Computed values

Calculations on intermetallic RuIr3 (Pmmm, #47) with PBEsol+DMFT yield a calculated Eg of 0.00 eV. With GW (G₀W₀@r2SCAN), we obtain for the magnesium zinc cadmium telluride MgZnCd2Te4 (Cm, #8) (-1.5% equibiaxial strain in (010)) a calculated Eg of 2.23 eV. With AM05, we obtain for intermetallic Co2NiAl2 (R3m, #160) a calculated Eg of 0.00 eV. Calculations on Ga4Te3Se3 (P1, #1) (at 2 GPa) with HSE06 yield a calculated Eg of 2.00 eV. Calculations on HfNi2Cu (I4/mmm) with r2SCAN-L yield a calculated Eg of 0.00 eV. Calculations on the hafnium tantalum tin selenide HfTaSnSe6 (P3m1, #156) with HSE06+D3(BJ) yield a calculated Eg of 0.00 eV. With HSE06, we obtain for magnesium nitride (R-3c, #167) (under uniaxial strain of -1% in the [0001] direction) a calculated Eg of 2.34 eV. As measured, unstrained Mg3N2 (anti-bixbyite, Ia-3) has a band gap of 2.8 eV. Calculations on LiTiPdTl (F-43m) (on the lattice of LiTiPdAl) with PBE0 yield a calculated Eg of 1.63 eV. Calculations on Sr2CdBi2 (Cmc21) with HSE06 yield a calculated Eg of 0.45 eV. Calculations on SiO2 (C2) with DD-r2SCANH yield a calculated Eg of 10.63 eV. As measured, SiO2 (amorphous, fused silica) has a band gap of 9.0 eV (298 K). With PBEsol, we obtain for intermetallic VIr (Pmma, #51) (lattice fixed to that of CrIr) a calculated Eg of 0.00 eV. Calculations on Co3CuAl2 (P4mm) (+1.5% biaxial strain in the (001) plane) with PBEsol+SOC yield a calculated Eg of 0.00 eV. Calculations on Te2Se (R3m, #160) (-2% equibiaxial strain in (0001)) with LDA yield a calculated Eg of 0.45 eV. Calculations on the cobalt manganese nickel boride Co2MnNiB2 (Fmm2, #42) (shear strain of +0.75% between the [001] and [100] directions) with PBEsol yield a calculated Eg of 0.00 eV. With HSE06, we obtain for Pb4SSe2Te (P4/mmm, #123) (+0.5% equibiaxial strain in (001)) a calculated Eg of 0.60 eV. With WC, we obtain for L12 InAg3 (shear strain of +1.8% between the [110] and [001] directions) a calculated Eg of 0.00 eV. With HSE06, we obtain for Zn3STe2 (Cmc21, #36) a calculated Eg of 2.55 eV. Calculations on cooperite (platinum(II) sulfide) (at 3 GPa) with HSEsol yield a calculated Eg of 1.58 eV. Experimentally, PtS (P42/mmc) at ambient pressure has a band gap of 0.64 eV (thermal gap). Calculations on hcp titanium (-1.2% equibiaxial strain in (10-10)) with AM05 yield a calculated Eg of 0.00 eV. As measured, unstrained Ti (P63/mmc) has a band gap of 0 eV (a metal, no gap). With DD-RSH-CAM, we obtain for K2PBr5 (I4mm, #107) a calculated Eg of 4.32 eV. With optB88-vdW, we obtain for the calcium cadmium zinc telluride CaCd2Zn2Te5 (R3m, #160) a calculated Eg of 0.59 eV. Calculations on 2H-WSe2 (P63/mmc) (+1.5% uniaxial strain along [11-20]) with HSEsol yield a calculated Eg of 1.42 eV. When unstrained WSe2 (layer-type, P63/mmc) is measured, the band gap is 1.2 eV. With r2SCANh, we obtain for 3R-WS2 (R3m) a calculated Eg of 1.60 eV. When WS2 (R3m) is measured, the optical gap is 2.07 eV (3R). Calculations on the hafnium zirconium sulfide HfZrS4 (C2/m, #12) (under uniaxial strain of -4.5% in the [010] direction) with LDA yield a calculated Eg of 0.32 eV.